1. YTaO4 [I-4m2]: GGA-PBEsol hole mass (harmonic mean over directions) 2.779 m_e
2. InBN₂ [P3m1, trigonal]: PW91 (remark: doubtful: the cell is unstable against strain in DFT) elastic constant C11 -135.5 GPa, elastic constant C12 465.1 GPa, elastic constant C13 99.02 GPa, elastic constant C33 502.3 GPa, elastic constant C44 43.00 GPa
3. BAlSb₂ [P3m1, trigonal]: DFT-LDA density of states within about 0.4 eV of the Fermi level 0.103 states/eV per atom
4. A15 Mo3Si [Pm-3n]: SCAN (remark: doubtful: it includes the strain energy of another functional's geometry) energy of formation -0.29 eV/atom; vs measured: formation enthalpy -125.2 kJ/mol (298 K, combustion calorimetry)
5. In2AlGaAs2P2 [Pmm2], 2 + 2 superlattice: SevenNet-0 (machine-learned potential) volume 24.8 Å³/atom
6. In₂AlGaO₆ [R3, rhombohedral], SL with (m, n) = (1, 1): HSE06@PBE calculated band gap 3.48 eV
7. InGaPSb [Pmm2, orthorhombic]: PBE0 (remark: doubtful: the run may have ended in a false, metastable or unconverged electronic or spin state) calculated band gap 0.29 eV
8. ordered GaTe₀.₅Se₀.₅, atomically thin sheet, untwisted bilayer, Se facing a hollow of the other layer: PBE+D3 (remark: doubtful) ionization energy 4.66 eV
9. Hf₃ZrSiCN₂ [Pm, monoclinic], SL with (m, n) = (1, 1): GGA-PBEsol volume 13.4 Å³/atom
10. chalcopyrite AgInSe2 [I-42d]: WC calculated band gap 0.00 eV; vs measured: band gap 1.24 eV (chalcopyrite)
11. HfTiGe2Si2 [P2], 2 + 2 superlattice: revPBE density of states within about 0.4 eV of the Fermi level 0.352 states/eV per atom
12. AlInB₂Sb₄ [P4̄m2, tetragonal], SL with (m, n) = (2, 2): PET-MAD-S 1.6 (machine-learned potential) energy of formation 0.25 eV/atom
13. PtSe₂ (platinum(IV) selenide), atomically thin sheet, bilayer, 180° twist, Se on top of Se: DFT-LDA calculated band gap 0.78 eV
14. NbOS, sheet, two layers, parallel, O over a hollow: DFT-LDA density of states within about 0.2 eV of the Fermi level 1.188 states/eV per atom
15. PbSiSnGe [Pm, monoclinic], SL with (m, n) = (2, 2): GGA-PBEsol mean distance from Ge to its 4 nearest neighbours 2.587 Å, mean distance from Sn to its 4 nearest neighbours 2.751 Å
16. Pt₃Se₄Te₂, atomically thin sheet, bilayer, parallel stacking, Se over Se: PBE+D3(BJ) lattice constant a 3.857 Å, mean distance to the nearest neighbour 2.580 Å, height between the outermost atoms 28.37 Å, spacing of the two layers' centres 15.82 Å